How well do first-principles methods describe Ba2Zn3As2O2 (I4/mmm)?

### Lattice constant a
| source | value | notes |
|---|---|---|
| DFT-PBEsol | 4.143 Å | calculated |
| expt. | 4.22 Å | - |

### Lattice constant c
| source | value | notes |
|---|---|---|
| DFT-PBEsol | 19.46 Å | calculated |
| expt. | 19.713 Å | - |